Computed values

Q: What does DFT-PBEsol give for TiAl (space group P2/m) (+3% shear strain between [001] and [010])?
A: The ⟨d<sub>NN</sub>⟩ is 2.690 angstrom, the shortest Ti–X distance (X in the first shell) is 2.724 angstrom and the maximum distance from Ti to its first-shell neighbors is 3.276 angstrom.

Q: What does RPBE give for ZrTi3Si8 (space group C222) (+1% biaxial strain in the (001) plane)?
A: The electronic DOS in a window of about ±0.4 eV centered on the Fermi energy is 0.368 states/eV per atom.

Q: What does DFT-PBEsol give for ordered Ga<sub>0.2</sub>Al<sub>0.8</sub>As (space group Imm2, orthorhombic)?
A: The crystallographic density D<sub>x</sub> is 4.006 g/cm3, the ⟨d<sub>NN</sub>⟩ is 2.458 angstrom, the cell length a is 4.020 angstrom, the lattice constant b is 20.08 angstrom, the lattice constant c is 5.673 angstrom and the mean bond length between the As site and its 4 nearest neighbours is 2.459 angstrom.

Q: What does PET-OMat-S (machine-learned potential) give for AuCu<sub>5</sub>Sn<sub>2</sub> (space group Amm2, orthorhombic) (remark: without LO-TO splitting)?
A: The maximum zone-center phonon frequency (no LO-TO splitting) is 198 1/cm.

Task: estimate the DFT-PBEsol result for HfNbTi₂O₈ (space group Cm, no. 8) (+1.6% (100) biaxial strain, out-of-plane dimension fixed).
Answer: ⟨d<sub>NN</sub>⟩ 1.924 angstrom, shortest Hf–X distance (X in the first shell) 2.005 angstrom and maximum distance from Hf to its first-shell neighbors 2.268 angstrom

Q: What does DFT-r2SCAN give for RuSnTi (space group P6<sub>3</sub>/mmc, hexagonal)?
A: The electronic DOS in a window of about ±0.2 eV centered on the Fermi energy is 0.627 states/eV per atom.

Experiment gives InP (F-43m) a bulk modulus of 71.1 GPa.
Task: estimate the BLYP+D3 result for wurtzite indium phosphide (space group P6<sub>3</sub>mc, hexagonal).
Answer: incompressibility 53 GPa

Measurements on WP (Pnma) find a volume of 14.39 Å³/atom (diffraction).
Task: estimate the DFT-r2SCAN result for tungsten phosphide (space group I4<sub>1</sub>md, tetragonal).
Answer: V/N 14.5 Å3/atom

Q: What does DFT-PBEsol give for CSc<sub>3</sub>Tl (space group Pm-3m, cubic)?
A: The shear modulus (VRH average) is 88.42 GPa, the Young's modulus E in the Hill approximation is 207.6 GPa, the elastic tensor component C<sub>11</sub> is 233.7 GPa, the elastic tensor component C<sub>12</sub> is 42.20 GPa, the elastic tensor component C<sub>44</sub> is 83.85 GPa and the Poisson's ratio from the Hill-averaged bulk and shear moduli is 0.174.

Task: estimate the DFT-PBEsol result for Ti3Co3Ge2Si (space group P-6).
Answer: cell length a 6.033 angstrom, lattice constant c 3.726 angstrom, crystallographic density D<sub>x</sub> 6.982 g/cm3, ⟨d<sub>NN</sub>⟩ 2.397 angstrom, shortest Si–X distance (X in the first shell) 2.289 angstrom and maximum distance from Si to its first-shell neighbors 2.558 angstrom

Q: What does MACE-MPA-0 (machine-learned potential) give for FePt3Pd2 (space group Pmmm)?
A: The shear modulus (VRH average) is 70.59 GPa and the Young's modulus E in the Hill approximation is 190.3 GPa.

Task: estimate the DFT-PBE result for Fe<sub>2</sub>HfO<sub>6</sub>Ti (space group R3, rhombohedral).
Answer: theoretical electronic band gap 0.00 eV

Task: estimate the DFT-PBEsol result for Cd<sub>2</sub>O<sub>6</sub>SiSn (space group R3, rhombohedral) ((10-10)-plane biaxial strain: -3.6%).
Answer: lattice constant c 14.27 angstrom, crystallographic density D<sub>x</sub> 6.933 g/cm3, ⟨d<sub>NN</sub>⟩ 1.897 angstrom, shortest O–X distance (X in the first shell) 1.764 angstrom, maximum distance from O to its first-shell neighbors 2.180 angstrom and lattice strain perpendicular to the (10-10) planes 3.199 %

Q: What does DFT-PBE give for PbPd3S4 (space group Pmmm)?
A: The electronic DOS in a window of about ±0.2 eV centered on the Fermi energy is 0.431 states/eV per atom.

Q: What does PET-OMat-S (machine-learned potential) give for ordered InP<sub>0.25</sub>As<sub>0.75</sub> (space group P-43m, cubic)?
A: The V/N is 28.8 Å3/atom.

When BaC2MgO6 (R-3c) at ambient pressure is measured, a = 5.021, c = 33.581 Å (single crystal, 293 K, single-crystal X-ray diffraction). When BaC2MgO6 (norsethite) at ambient pressure is measured, the density is 3.84 g/cm³.
Q: What does DFT-PBE give for norsethite BaC<sub>2</sub>MgO<sub>6</sub> (space group R-3c, rhombohedral) (P = 12 GPa)?
A: The cell length a is 4.967 angstrom, the lattice constant c is 30.91 angstrom, the crystallographic density D<sub>x</sub> is 4.250 g/cm3, the ⟨d<sub>NN</sub>⟩ is 1.501 angstrom, the shortest O–X distance (X in the first shell) is 1.285 angstrom and the maximum distance from O to its first-shell neighbors is 1.285 angstrom.